DFT results

orthorhombic La2ScTe (Cmme) was studied in HSE, where its formation energy equals -0.5 eV per atom.
Mn2Fe5Ni3 (P2/m) was studied in MACE-MPA-0 (machine-learned potential), where its formation energy equals 0.0 eV per atom.
monoclinic ZrVSe4 (P2/m) was studied in rev-vdW-DF2, where its formation energy equals -1.0 eV per atom.
In the lab, PtCu3 (Pm-3m) shows a formation enthalpy of -43.19 kJ/mol (powder, direct synthesis calorimetry). Within GGA-PBEsol, tetragonal PtCu3 (P4/nmm) is found to have a formation energy of 0.0 eV per atom.
Mo2Co3Si (P63/mmc) was studied in HSE, where its formation energy equals 0.1 eV per atom.
Within HSE, rhombohedral Pb2HgZnS4 (R3m) is found to have a formation energy of -0.4 eV per atom.
Within LDA, hexagonal In2SnC (P6_3/mmc) (remark: doubtful: it includes the strain energy of another functional's geometry) is found to have a formation energy of 0.6 eV per atom.
In2B2Al3As7 (R3m) was studied in r²SCAN, where its formation energy equals -0.2 eV per atom.
Within mBEEF, tetragonal Mg6CdAl (P4/mmm) (remark: doubtful: it includes the strain energy of another functional's geometry) is found to have a formation energy of 0.0 eV per atom.
Within MACE-MPA-0 (machine-learned potential), Ni2PdCuIn2 (P3m1) is found to have a formation energy of -0.2 eV per atom.
Within rVV10, monoclinic CAsF5N2OTe2 (P2_1/c) is found to have a formation energy of -1.0 eV per atom.
trigonal Mo2SnS6 (P-3m1) was studied in r²SCAN (remark: doubtful: it includes the strain energy of another functional's geometry), where its formation energy equals -0.5 eV per atom.
rhombohedral CaPS3 (R-3) was studied in PET-OMat-S+D3(BJ) (machine-learned potential), where its formation energy equals -1.2 eV per atom.
Within LDA, HgFe (P4/mmm) (remark: not the ground state; doubtful: it includes the strain energy of another functional's geometry) is found to have a formation energy of 0.4 eV per atom.
rhombohedral Sn3CuPd2 (R-3c) was studied in WC (remark: doubtful: it includes the strain energy of another functional's geometry), where its formation energy equals -0.4 eV per atom.
tetragonal VAgCd2 (P4/mmm) was studied in LDA, where its formation energy equals 0.2 eV per atom.
Experimentally, ScN (Fm-3m) has a formation enthalpy of -75 kcal/mol (298 K). rock-salt ScN (Fm-3m) was studied in GGA-PBEsol, where its formation energy equals -2.1 eV per atom.
LaTiP2 (R-3m) was studied in HSE (remark: doubtful: it includes the strain energy of another functional's geometry), where its formation energy equals -1.4 eV per atom.
monoclinic Sn4Zn2S3Se3 (C2/m) was studied in r²SCAN, where its formation energy equals -0.4 eV per atom.
orthorhombic ScIn3AlN5 (Imm2) was studied in HSE, where its formation energy equals -0.5 eV per atom.
Within r²SCAN, tetragonal NbRhPtPd (P4mm) is found to have a formation energy of -0.4 eV per atom.
rhombohedral NaCu3Se2 (R-3m) was studied in PET-OMat-S (machine-learned potential), where its formation energy equals -0.3 eV per atom.
Within MACE-MPA-0 (machine-learned potential), orthorhombic HfZr7 (Immm) is found to have a formation energy of 0.0 eV per atom.
AlB4P5 (R3m) was studied in MS-B86bl (remark: doubtful: it includes the strain energy of another functional's geometry), where its formation energy equals -0.3 eV per atom.
tetragonal Pt2PdSi2 (P4/mbm) was studied in PET-OMat-S (machine-learned potential), where its formation energy equals -0.5 eV per atom.
BaCu (Pnma) was studied in SevenNet-l3i5 (machine-learned potential), where its formation energy equals -0.1 eV per atom.
tetragonal Pt5Au (P4/mmm) was studied in HSE, where its formation energy equals 0.0 eV per atom.
hexagonal Zr3Ru3GeSi2 (P-62m) was studied in HSE (remark: doubtful: it includes the strain energy of another functional's geometry), where its formation energy equals -1.0 eV per atom.
tetragonal Co4AgTi5 (P4/mmm) was studied in PET-OMat-S (machine-learned potential), where its formation energy equals -0.3 eV per atom.
tetragonal Lu5CSe4 (I4/m) was studied in mBEEF, where its formation energy equals -1.5 eV per atom.
cubic Ba2FeCoO6 (Fm-3m) was studied in GGA-PBEsol, where its formation energy equals -1.9 eV per atom.
ZrW2VC4 (C2/m) was studied in MACE-MPA-0 (machine-learned potential), where its formation energy equals -0.3 eV per atom.